First-principles data

When Mg$_4$NPCl$_2$ (I$\bar{4}$m2) is calculated with PET-OMAD-S (machine-learned potential), the formation enthalpy is -1.0 eV atom⁻¹.

When Ge$_3$Si$_3$N$_8$ (Imm2) (uniaxial strain ∥ [100]: +2.25%) is calculated with DFT (PBE), the a-axis lattice constant is 5.810 Å, the unit-cell parameter b is 5.714 Å, the cell length c is 7.979 Å, the calculated density is 5.193 g/cm^3, the average nearest-neighbour interatomic distance is 1.876 Å and the minimum first-shell distance around N is 1.825 Å.

When IrRh2Co9 (P-62m) (+1.5% biaxial strain in the (0001) plane) is calculated with DFT (PBEsol), the spin polarisation in the vicinity of the Fermi level is -30.58 % and the largest single-site spin moment (m$_{max}$) is 1.789 μB.

When NbTa$_2$Al$_6$ (C222) is calculated with r2SCAN meta-GGA, the D(E) averaged from about 0.2 eV below to about 0.2 eV above E$_F$ is 0.636 states/eV per atom.

We ran DFT (PBE) on Cs$_4$GaVP$_4$ (I222) and found that its average volume per atom is 35 Å³/atom.

When GaSc$_3$O$_6$ (R$\bar{3}$) is calculated with r2SCAN meta-GGA, the static k value is 16.

We ran r2SCAN meta-GGA on ZrTa$_2$Si$_6$ (C222) (-2.4% equibiaxial strain in (010), other strain components zero) and found that its average nearest-neighbour interatomic distance is 2.540 Å, its minimum first-shell distance around Zr is 2.610 Å and its longest center-to-vertex distance in the Zr coordination polyhedron is 2.876 Å.

We ran GW (G0W0@PBE) on niningerite (MgS) and found that its theoretical energy band gap is 4.2 eV.

When Li$_2$Fe$_3$TeO$_8$ (P6$_3$mc) (under 4.5 GPa pressure) is calculated with DFT (PBE), the a-axis lattice constant is 5.838 Å, the cell length c is 9.829 Å, the calculated density is 5.004 g/cm^3, the average nearest-neighbour interatomic distance is 1.928 Å, the minimum first-shell distance around O is 1.826 Å and the longest center-to-vertex distance in the O coordination polyhedron is 2.079 Å.

When 51R-SiC (R3m) (under biaxial strain of +0.5% in the (0001) plane) is calculated with DFT (PBEsol), the strain energy is 0.927 meV atom⁻¹ and the mean in-plane stress (negative in compression) is 2.921 GPa.

We ran PET-MAD-S 1.6 (machine-learned potential) on TaTiCN (P4/mmm) (under +5.4% shear between [001] and [100]) and found that its strain energy is 12.68 meV atom⁻¹ and its shear component of the stress tensor is 7.272 GPa.

When YSc$_2$N$_3$ (P$\bar{3}$m1) is calculated with DFT (PBE), the a-axis lattice constant is 3.288 Å, the cell length c is 8.047 Å, the calculated density is 4.868 g/cm^3 and the average nearest-neighbour interatomic distance is 2.309 Å.

We ran MACE-MPA-0 (machine-learned potential) on LiSbS$_2$ (C2/c) and found that its average volume per atom is 22 Å³/atom.

We ran DFT (PBE) on Sn2CdZnO4 (P4/mmm) and found that its average volume per atom is 14 Å³/atom.

When Se (C2/m) (under 2 GPa pressure) is calculated with r2SCAN meta-GGA, the average volume per atom is 22 Å³/atom. In the lab, Se (P21/c) at ambient pressure shows a volume of 28.47 Å³/atom (173 K, diffraction).

We ran SCAN on CrSbO$_4$ (Cmcm) (remark: not the ground state) and found that its magnetic moment is 0.5 μB per atom.

We ran GFN1-xTB (tight binding) on zinc blende InAs (+2.25% equibiaxial strain in (110), other strain components zero) (remark: without LO-TO splitting) and found that its ω$_{max}$(Γ) is 212 1/cm. In experiments on unstrained InAs (zinc blende, F-43m), the highest zone-centre phonon is 217.3 cm⁻¹ (300 K, Raman).

We ran PET-OMat-S (machine-learned potential) on Fe$_5$Pt$_3$Ni$_2$ (P4/mmm) and found that its average volume per atom is 13 Å³/atom.

When RuMo2Al (Fm-3m) is calculated with DFT-LDA, the average volume per atom is 14 Å³/atom.

We ran SevenNet-0+D3(BJ) (machine-learned potential) on YAlO$_3$ (Imma) and found that its Debye temperature derived from elastic moduli is 628.3 K.

We ran r2SCAN meta-GGA on ScInO$_3$ (Cm) and found that its conduction-band effective mass is 0.35 m_0.

When HfTiIr$_2$Si$_4$ (Pm) (uniaxial [010] strain of -3%, laterally clamped) is calculated with r2SCAN meta-GGA, the average nearest-neighbour interatomic distance is 2.402 Å, the minimum first-shell distance around Hf is 2.449 Å and the longest center-to-vertex distance in the Hf coordination polyhedron is 2.979 Å.

We ran DFT (PBEsol) on ScAlN$_2$ (P4/mmm) (under +1.5% shear between [100] and [001]) (remark: without LO-TO splitting) and found that its ω$_{max}$(Γ) is 630 1/cm.

We ran DFT (PBE) on KNaTa2O6 (P4/mmm) (+1.2% biaxial strain in the (110) plane) and found that its theoretical minimum direct band gap is 2.289 eV.

When PbCaTi2O6 (Pmm2) is calculated with DFT (PBEsol) (remark: doubtful), the conduction-band effective mass is 0.84 m_0.

We ran DFT (PBE) on trigonal ordered In₀.₂₅Ga₀.₂₅Al₀.₅N (P3m1) (+2% uniaxial strain along [0001]) and found that its lowest zone-center optical phonon frequency (negative if imaginary) is 83.61 1/cm.

When YTaBr$_2$Cl$_6$ (P1) (uniaxial strain ∥ [001]: +1%) is calculated with HSE06@PBE, the theoretical minimum direct band gap is 3.087 eV.

We ran DFT-LDA on MnFeGaAs (P2$_1$) (under biaxial strain of +1.5% in the (010) plane) and found that its D(E) averaged from about 0.2 eV below to about 0.2 eV above E$_F$ is 0.672 states/eV per atom, its spin polarisation in the vicinity of the Fermi level is -57.83 %, its largest single-site spin moment (m$_{max}$) is 2.126 μB, its strain energy is 5.184 meV atom⁻¹ and its mean in-plane stress (negative in compression) is 4.177 GPa.

When Ni2Ge (P63/mmc) (at 10 GPa) is calculated with r2SCAN meta-GGA, the average volume per atom is 11 Å³/atom.

When Mg$_4$HfSiO$_8$ (C2/m) (uniaxial strain ∥ [010]: -2%) is calculated with DFT (PBE) (remark: doubtful), the directionally averaged hole effective mass (harmonic mean) is 3.077 m_0.

When K$_2$MgSnF$_6$ (C2/m) is calculated with PET-OMat-S+D3(BJ) (machine-learned potential), the bulk modulus is 47 GPa.

When La$_2$ZnTi$_3$O$_{10}$ (I$\bar{4}$m2) (under 12 GPa pressure) is calculated with DFT (PBE), the a-axis lattice constant is 3.806 Å, the cell length c is 25.66 Å, the calculated density is 5.777 g/cm^3, the average nearest-neighbour interatomic distance is 1.955 Å, the minimum first-shell distance around La is 2.470 Å and the longest center-to-vertex distance in the La coordination polyhedron is 2.852 Å.